CrSCl (chromium sulfide chloride) [Pmmn], freestanding sheet, 2 ML | HLE17 | E_vac − E_VBM: 8.6 eV
Ba2AuN2 [C2/c], (010) face, slab thickness = 4.3 Å | r2SCAN meta-GGA | E_vac − E_VBM: 1.7 eV
AgZnPS4 [I-4], (100) face, slab thickness = 14.2 Å | GAM | E_vac − E_VBM: 6.2 eV
La2Pd2O5 [P4_2/m], (110) face, slab thickness = 9.4 Å | r2SCAN meta-GGA | E_vac − E_VBM: 3.4 eV
Tl2ReCl6 [Fm-3m], (111) face, slab thickness = 5.6 Å | r2SCAN meta-GGA (remark: not the ground state) | E_vac − E_VBM: 6.2 eV
MnBiSe2Br [Pnma], (001) face, slab thickness = 12.7 Å | HSE06 hybrid DFT (remark: not the ground state) | E_vac − E_VBM: 5.1 eV
Mg2ZnSSe2 [Cmc2_1], (100) face, slab thickness = 18.5 Å | TM | E_vac − E_VBM: 6.1 eV
InSbSe3, freestanding sheet | r2SCAN meta-GGA (remark: doubtful) | E_vac − E_VBM: 5.5 eV
SrYCuS3 [P2_1/m], (010) face, slab thickness = 3.9 Å | r2SCAN+D3(BJ) | E_vac − E_VBM: 4.9 eV
CsPbCl2Br [P4/mbm], (101) surface, 9.4 Å film | r2SCAN meta-GGA | E_vac − E_VBM: 6.1 eV
BiSbSe3 [Pmn2_1], freestanding sheet, 3 ML | rVV10 (remark: doubtful) | E_vac − E_VBM: 5.2 eV
KAlS2 [C2/c], (001) surface, 7.6 Å film | r2SCAN meta-GGA | E_vac − E_VBM: 5.8 eV
AcZnAsO [P4/nmm], (100) face, slab thickness = 4.1 Å | HSE06 hybrid DFT | E_vac − E_VBM: 4.6 eV
Mg2Cd3S5 [R-3m], (11-20) surface, 3.8 Å film | DFT (PBEsol) | E_vac − E_VBM: 5.5 eV
MgHg2Te3 [Cmc2_1], (100) face, slab thickness = 13.7 Å | r2SCAN meta-GGA | E_vac − E_VBM: 5.6 eV
Zr2N2O [I4/mmm], (100) face, slab thickness = 6.0 Å | r2SCAN meta-GGA | E_vac − E_VBM: 4.7 eV
Pb2HgS2I2 [C2/m], (010) surface, 4.4 Å film | HISS | E_vac − E_VBM: 6.6 eV
ordered WSe0.5Te1.5 [Cm], freestanding sheet, 3 ML | HSE06 hybrid DFT (remark: doubtful) | E_vac − E_VBM: 4.4 eV
K2HgTe2 [C2/m], (010) face, slab thickness = 10.6 Å | r2SCAN meta-GGA | E_vac − E_VBM: 4.8 eV
Na4HgP2 [R-3m], (11-20) surface, 7.5 Å film | revTPSS | E_vac − E_VBM: 3.5 eV
ordered Ga0.2Al0.8N [I4/m], (110) face, slab thickness = 4.6 Å | HSE06 hybrid DFT | E_vac − E_VBM: 5.8 eV
Sr2CuP2O8 [C2/m], (001) face, slab thickness = 6.3 Å | r2SCAN+D3(BJ)-ATM (remark: not the ground state) | E_vac − E_VBM: 6.0 eV
BaPdS2 [Cmcm], (110) face, slab thickness = 17.0 Å | HSE06 hybrid DFT | E_vac − E_VBM: 4.2 eV
Na6AsBi [P-6m2], (11-20) surface, 10.5 Å film | r2SCAN meta-GGA | E_vac − E_VBM: 3.4 eV
chalcopyrite Ga0.5Al0.5As, (110) face, slab thickness = 10.0 Å | r2SCAN meta-GGA | E_vac − E_VBM: 5.4 eV
corundum-type gallium oxide, (0001) face, slab thickness = 9.0 Å | DFT (PBEsol) | E_vac − E_VBM: 6.9 eV
ilmenite-type zinc metastannate [R-3], (11-20) face, slab thickness = 10.6 Å | r2SCAN meta-GGA (remark: doubtful: the cell isn't fully relaxed) | E_vac − E_VBM: 7.3 eV
GeSe [R-3m], sheet, 1 layer | r2SCAN+rVV10 (remark: doubtful) | E_vac − E_VBM: 6.0 eV; vs measured: GeSe (orthorhombic (GeS-type, Pnma)): ionisation energy 5.47 eV (photoemission)
RaGa2Br6 [R3], freestanding sheet, 2 ML | rVV10 (remark: doubtful) | E_vac − E_VBM: 6.8 eV
LaScO3 (lanthanum scandate) [P-6m2], (11-20) face, slab thickness = 11.9 Å | DFT-LDA | E_vac − E_VBM: 5.3 eV
MgCd2Te3 [Cmc2_1], (110) face, slab thickness = 13.5 Å | GAM | E_vac − E_VBM: 5.4 eV
Ca2CdO3, slab cut parallel to the (001) plane, approximately 10 Å thick, {110} in cubic notation, with strontium replacing the outermost calcium | DFT (PBEsol) | E_vac − E_VBM: 2.8 eV